DFT results

compound & space group & case & method & remark & result & observed \\
\hline
layered hexagonal (held flat) Al0.75Sc0.25N with Ga on 50% of the cation sites & - & stress-free, one quasi-random Ga24Sc12Al12N48 cell & DFT-r2SCAN & - & unit-cell parameter a 3.412 angstrom; lattice parameter c 4.478 angstrom & - \\
wurtzite-structure Al$_{0.75}$Sc$_{0.25}$N containing 4.17 at.% calcium and 4.17 at.% zirconium relative to total cations & - & stress-free, Al$_{32}$Sc$_{12}$Zr$_2$Ca$_2$N$_{48}$ SQS supercell, one configuration & DFT-HSE06 & not checked against measurements & unit-cell parameter a 3.274 angstrom; lattice parameter c 5.023 angstrom & - \\
wurtzite-structure AlN containing 4.17 at.% indium and 4.17 at.% yttrium relative to total cations & - & stress-free, Al$_{44}$In$_2$Y$_2$N$_{48}$ SQS supercell, one configuration & DFT-PBEsol & not checked against measurements & unit-cell parameter a 3.160 angstrom; lattice parameter c 5.037 angstrom & - \\
In-doped rocksalt Al$_{0.67}$Sc$_{0.33}$N with 2.08% of the cation sites substituted & - & stress-free, Al$_{31}$Sc$_{16}$InN$_{48}$ SQS supercell, one configuration & DFT (LDA) & not checked against measurements & unit-cell parameter a 4.191 angstrom & - \\
CrB-type CaSi & Cmcm & - & RPBE & - & a-axis lattice constant 4.5934 angstrom; lattice parameter b 10.8702 angstrom; c 3.930 angstrom & a = 4.59, b = 10.795, c = 3.91 Å (diffraction, on the paper's own axes) \\
rutile TiO2 & - & (100) film clamped to the lattice of RhO2, space group Pnn2, the ideal rutile cell's axes & DFT-PBEsol & not checked against measurements & cell parameter a 4.585 angstrom; lattice parameter b 4.467 angstrom; c 3.080 angstrom; V per formula unit 31.54 Å³ & - \\
wurtzite-structure AlN containing 25 at.% beryllium and 25 at.% titanium relative to total cations & - & stress-free, Al$_{24}$Be$_{12}$Ti$_{12}$N$_{48}$ SQS supercell, one configuration & DFT-HSE06 & not checked against measurements & unit-cell parameter a 3.119 angstrom; lattice parameter c 4.783 angstrom & - \\
YPd2Al & P63/mmc & - & DFT-r2SCAN & - & a-axis lattice constant 4.345 angstrom; c 9.160 angstrom & a = 4.339, c = 9.105 Å (single crystal, single-crystal X-ray diffraction) \\
rock-salt MgO with 3 Be for Mg in 16 formula units & - & one quasi-random cell, stress-free, space group P1, pseudocubic axes a ≤ b ≤ c & DFT-PBEsol & not checked against measurements & cell parameter a 4.166 angstrom; lattice parameter b 4.182 angstrom; c 4.194 angstrom; V per formula unit 18.26 Å³; max. cell-angle deviation from 90° 0.4 deg & - \\
ZrO$_2$:Ba (Pca2₁, 6.25% cation-site substitution, 3.12% of O sites vacant for charge balance) & - & (001) film, +2% biaxial strain, one Zr$_{30}$Ba$_2$O$_{62}$ SQS & DFT-r2SCAN & not checked against measurements & unit-cell parameter a 5.438 angstrom; lattice constant b 5.173 angstrom; lattice parameter c 5.109 angstrom & - \\
gallium-doped wurtzite Al$_{0.83}$Sc$_{0.17}$N (50% of cation sites) & - & stress-free, Ga$_{24}$Al$_{16}$Sc$_8$N$_{48}$ SQS supercell, one configuration & DFT (LDA) & - & unit-cell parameter a 3.186 angstrom; lattice parameter c 5.091 angstrom & - \\
polar orthorhombic (Pca21) Hf0.5Zr0.5O2 with Be on 9.38% of the cation sites and compensating vacancies on 4.69% of the O sites & - & stress-free, one quasi-random Zr15Hf14Be3O61 cell & DFT-r2SCAN & not checked against measurements & unit-cell parameter a 5.246 angstrom; lattice constant b 5.019 angstrom; lattice parameter c 5.088 angstrom & - \\
Pca2_1 Hf$_{0.5}$Zr$_{0.5}$O$_2$:(Gd,Ge) with 12.5% Gd and 6.25% Ge on the cation sublattice and 3.12% charge-compensating V_O on the O sublattice & - & stress-free, Hf$_{13}$Zr$_{13}$Gd$_4$Ge$_2$O$_{62}$ SQS supercell, one configuration & DFT (LDA) & not checked against measurements & unit-cell parameter a 5.185 angstrom; lattice constant b 5.058 angstrom; lattice parameter c 5.070 angstrom & - \\
HfO$_2$:Y (Pca2₁, 12.5% cation-site substitution, 3.12% of O sites vacant for charge balance) & - & (001) film, 0% biaxial strain, one Hf$_{28}$Y$_4$O$_{62}$ SQS & DFT-PBEsol & not checked against measurements & unit-cell parameter a 5.239 angstrom; lattice constant b 5.055 angstrom; lattice parameter c 5.106 angstrom & - \\
cubic LiTl & Pm$\bar{3}$m, no. 221 & - & RPBE & - & a-axis lattice constant 3.558 angstrom & a = 3.431 Å (β-brass type, 300 K) \\
wurtzite AlN with Mg on 8.33% of the cation sites and V on 4.17% of the cation sites & - & stress-free, one quasi-random Al42Mg4V2N48 cell & r²SCAN+rVV10 & not checked against measurements & unit-cell parameter a 3.129 angstrom; lattice parameter c 4.989 angstrom & - \\